Crystal & Space group & System & Functional & Mean atomic volume [Å3/atom] & experiment \\
\hline
HfWN2 & P-6m2 & - & DFT-r2SCAN & 11.0 & - \\
NiAs-type nickel antimonide & - & at 20 GPa & DFT (LDA) & 14.9 & NiSb (P63/mmc) at ambient pressure: volume 17.28 Å³/atom (diffraction) \\
AlGaN2 & R-3m & - & DFT-r2SCAN & 8.9 & - \\
L12 PtCu$_{3}$ & - & +0.75% biaxial strain parallel to (111) & MEAM (force field) & 12.8 & - \\